First-principles data

- orthorhombic Ba2Sn (0 1 0) (space group Pnma), 11.1 Å film: DFT-r2SCAN (remark: doubtful: it includes the strain energy of another functional's geometry) surface energy σ 0.51 J m⁻²
- monoclinic YInSc2Al2N6 (space group C2): rev-vdW-DF2 (remark: doubtful) CBM effective mass 0.52 m_0
- orthorhombic TaVH (space group Fdd2): r²SCAN+rVV10 theoretical electronic band gap 0.00 eV
- HgZnS2 (space group P3m1), (11-20) surface, 5.9 Å film: HSE06@PBE theoretical minimum vertical band gap 2.804 eV
- BaMgC2O6 (space group R-3m), (11-20) surface, 7.5 Å film: DFT (LDA) E_vac − E_VBM 6.70 eV
- CoNiCu (space group P3m1), neutral Co-on-Ni antisite, 27-atom cell, from the pure elements: DFT-r2SCAN (remark: doubtful: it includes the strain energy of another functional's geometry) E_form -0.03 eV
- Ga4Al2P3SbAs2 (space group Cm): DFT-PBEsol (remark: doubtful: it includes the strain energy of another functional's geometry) E_f -0.33 eV/atom
- orthorhombic ordered Ge0.5Si0.5O2 (1 1 0) (space group C2221), 5.1 Å film: PBE+D3(BJ) E_vac − E_VBM 8.41 eV
- cubic boron arsenide (1 1 0) (space group F-43m), 6.7 Å film: DFT-PBEsol E_vac − E_VBM 5.26 eV
- TaNbAl6 (space group P4/mmm), Ti substituting for Nb, 1 in 4: DFT-PBEsol electronic density of states near the Fermi level (within about 0.4 eV) 0.203 states/eV per atom
- InAlAsSb (space group R3m), (11-20) surface, 8.6 Å film: SevenNet-0 (machine-learned potential) surface energy σ 0.32 J m⁻²
- Cr2Se2Te (space group R3m), sheet, 3 layers: TPSS largest local spin magnetic moment μ_spin 3.088 μB
- AlGaN2 (space group R-3m): r²SCAN+D3(BJ) (remark: doubtful) hole conductivity effective mass (directional harmonic mean) 0.913 m_0
- rhombohedral ordered Ga0.8Al0.2As (11-20) (space group R3m), 6.1 Å film: optB88-vdW (remark: doubtful: it includes the strain energy of another functional's geometry) surface energy σ 0.79 J m⁻²
- tetragonal ordered GaP0.5Sb0.25As0.25 (space group I-4): DFT-PBEsol bulk elastic modulus 71 GPa
- FeO (space group Fm-3m): PW91 electronic density of states near the Fermi level (within about 0.4 eV) 0.757 states/eV per atom, spin polarisation of the electronic states near the Fermi level -88.95 %, largest local spin magnetic moment μ_spin 3.542 μB [observed: ordered moment 4.03 μB (for Fe, for the composition Fe₀.₉₉O, at 8 K, by neutron diffraction, on a powder)]
- InGa2Al3Te6, Cd substituting for Ga in a sheet, 1 in 6: DFT-PBE largest local spin magnetic moment μ_spin 0.105 μB
- monoclinic RuNi (1 0 0) (space group C2/m), 8.3 Å film: DFT-PBE (remark: doubtful: it includes the strain energy of another functional's geometry) surface energy σ 2.43 J m⁻²
- cubic TiNbRu2 (space group Fm-3m), neutral titanium vacancy, 32-atom cell, from the pure elements: PET-OMAD-S (machine-learned potential) E_form 1.81 eV
- w-boron nitride: HSE06@PBE theoretical electronic band gap 6.62 eV [observed: BN (hexagonal, P63/mmc): band gap 6.4 eV (approximate)]
- tetragonal HfTaSi2 (space group P4/mmm), neutral hafnium on the tantalum site, 32-atom cell: DFT-r2SCAN mean outward displacement of first-shell atoms from the defect site 0.039 Å, maximum displacement of a host atom from its unrelaxed position 0.039 Å
- rhombohedral PbCdSSe (11-20) (space group R3m), 6.1 Å film: HSE03 theoretical electronic band gap 2.56 eV
- Fe2AlB2 MAB phase, neutral aluminum on the iron site, 25-atom cell, from the pure elements: rSCAN (remark: doubtful: it includes the strain energy of another functional's geometry) E_form 2.03 eV
- trigonal ordered In0.75Ga0.25Se0.5S0.5 (space group P3m1), arsenic incorporated on the selenium sublattice (site 1 of 2), 1 in 8: PBE+D3(BJ) theoretical widest gap in the density of states around E_F 0.273 eV, theoretical energy gap between occupied and unoccupied states 0.000 eV
- rhombohedral ordered Ga0.5Al0.5P0.25As0.75 (11-20) (space group R3m), 5.9 Å film: DFT (LDA) surface energy σ 0.94 J m⁻²
- MoPt2, slab cut parallel to the (001) plane, about 12 Å thick, with Ag for the outermost Pt: DFT (LDA) electronic density of states near the Fermi level (within about 0.2 eV) 0.730 states/eV per atom
- tetragonal Sr2TiSnO6 (1 0 0) (space group I4/m), 11.3 Å film: PET-MAD-S 1.6 (machine-learned potential) surface energy σ 1.28 J m⁻²
- CaCu5-type SrCu5 (space group P6/mmm): DFT-r2SCAN electronic density of states near the Fermi level (within about 0.4 eV) 0.401 states/eV per atom
- hexagonal BaSn5 (11-20) (space group P6/mmm), 8.0 Å film: DFT-r2SCAN vacuum work function 3.67 eV
- AlPO4 (space group I-4), neutral P vacancy, under -1% of biaxial strain in the (001) plane, 48-atom cell: DFT-PBEsol M_tot per cell 5 μB
- 1T-PtSe2 (space group P-3m1), sheet, 1 layer: optB88-vdW (remark: doubtful: it includes the strain energy of another functional's geometry) E_f -0.26 eV/atom
- GaSb (gallium antimonide), slab cut parallel to the (110) plane, about 11 Å thick, with As for the outermost Sb: DFT-PBEsol theoretical electronic band gap 0.34 eV